First-principles data

[TPSS] Hf2Nb3C2N3 (#160), pressure: 6 GPa: calculated bandgap = 0.00 eV
[LDA] potassium lanthanum zirconium oxide KLaZr2O6 (#123): calculated bandgap = 2.85 eV
[HSE06@PBE] Al6P3As2Sb (#5), sheared by +3.6% between the [010] and [001] axes: calculated bandgap = 1.47 eV
[LAK] strontium lead tin oxide SrPbSn2O6 (#38): calculated bandgap = 2.21 eV
[GGA-PBE] ordered In0.5Ga0.5S, atomically thin sheet, biaxial in-plane strain ε = +1%: calculated bandgap = 1.60 eV
[revPBE] AlTaO4 (P-4m2): calculated bandgap = 3.10 eV
[r²SCAN] intermetallic LaFeNi4 (#187), ε_biax = +2.4% in the (11-20) plane: calculated bandgap = 0.00 eV
[PBE0@PBE] In9Ga3Se6TeS5 (#157), ε_biax = -1% in the (0001) plane: calculated bandgap = 2.16 eV
[GGA-PBEsol] wurtzite AlAs: calculated bandgap = 1.63 eV [measured: AlAs (F-43m): band gap = 2.17 eV (298 K)]
[r²SCAN+D3(BJ)] BiTeCl (#186), ε_biax = +1.5% in the (0001) plane: calculated bandgap = 1.33 eV [measured: BiTeCl (P63mc): band gap = 0.77 eV (an absorption edge that doping may raise slightly, at 5 K, by infrared transmission, on thin flakes)]
[GGA-PBE] iron aluminum hydride Fe3AlH (#221), FM: calculated bandgap = 0.00 eV
[GGA-PBEsol] hexagonal ZnS: calculated bandgap = 2.15 eV [measured: band gap = 3.91 eV (2H, 2 K, gap at Gamma)]
[LDA] cotunnite (PbCl2), (010)-plane biaxial strain: +2.25%, cell clamped out of plane: calculated bandgap = 3.57 eV [measured: unstrained PbCl2 (orthorhombic, Pnma): band gap = 4.86 eV (5 K, from n=1 and n=2 excitons, assumed hydrogenic, exciton series)]
[PW91] barium bismuth tantalum oxide Ba2BiTaO6 (#123): calculated bandgap = 0.00 eV [measured: Ba2BiTaO6 (R-3): band gap = 3.2 eV (film, 40 nm, optical absorption)]
[GGA-PBE] MgO (Fm-3m), +2.4% biaxial strain in the (001) plane: calculated bandgap = 4.40 eV [measured: unstrained MgO (magnesia, Fm-3m): band gap = 7.8 eV]
[GGA-PBE] rutile VO2, in the GeO2 lattice: calculated bandgap = 0.00 eV [measured: unstrained VO2 (phase not stated): band gap = 0.6 eV (approximate value)]
[PBE0@PBE] zinc phosphide ZnP4 (#92), +1.2% [100] uniaxial strain: calculated bandgap = 1.97 eV
[GGA-PBE] ordered Mg0.5Zn0.5S0.5Se0.5 (#25), +1% [001] uniaxial strain: calculated bandgap = 1.95 eV
[PBE0@PBE] AlB3As4 (#44): calculated bandgap = 1.13 eV
[GGA-PBEsol] intermetallic MnFePd3Ni3 (#115), ε_biax = +2% in the (001) plane: calculated bandgap = 0.00 eV
[PW91] half-Heusler MgNiBi: calculated bandgap = 0.00 eV
[PBE+D3(BJ)] ordered Mo0.5W0.5Te2 (#187), pressure: 3 GPa: calculated bandgap = 0.44 eV
[GGA-PBE] ordered In0.25Ga0.75Sb (#121), ordered, space group Fmm2: calculated bandgap = 0.00 eV [measured: In0.25Ga0.75Sb (alloy, F-43m): band gap = 0.5 eV (polycrystal, 300 K, electrical and optical)]
[HSE06@PBE] RbZn2BO3F2 (R32): calculated bandgap = 5.49 eV